Task: estimate the PET-MAD-S 1.6 (machine-learned potential) result for hexagonal InTaScC (#187) (P-6m2 ordered phase, 0% dissimilar pairs).
Answer: cell volume per atom 16.9 Å³/atom

Task: estimate the LDA result for orthorhombic RhPtCoFe (#47).
Answer: cell volume per atom 12.3 Å³/atom

Task: estimate the GGA-PBEsol result for TaHf4C2N3 (R-3m) (+0.8% biaxial strain in the (0001) plane).
Answer: cell volume per atom 11.5 Å³/atom

Task: estimate the CHGNet 0.3.0 (machine-learned potential) result for orthorhombic ordered Hf0.25Ti0.75O2 (#65).
Answer: cell volume per atom 11.2 Å³/atom

Q: What does GGA-PBEsol give for Ta2WMo2 (I4mm) (-1.5% biaxial strain in the (001) plane)?
A: The cell volume per atom is 15.9 Å³/atom.

Q: What does SevenNet-l3i5+D3(BJ) (machine-learned potential) give for tetragonal Al2YLaO6 (#121) (pressure: 1.5 GPa)?
A: The cell volume per atom is 10.5 Å³/atom.

Task: estimate the GGA-PBEsol result for orthorhombic Sn2SiGeO8 (#47) (uniaxial strain ε = +1% along [100]).
Answer: cell volume per atom 10.5 Å³/atom

Task: estimate the GGA-PBE result for monoclinic HfSiO4 (#4).
Answer: cell volume per atom 23.1 Å³/atom
In the lab, HfSiO4 (I41/amd) shows a volume of 10.73 Å³/atom (diffraction).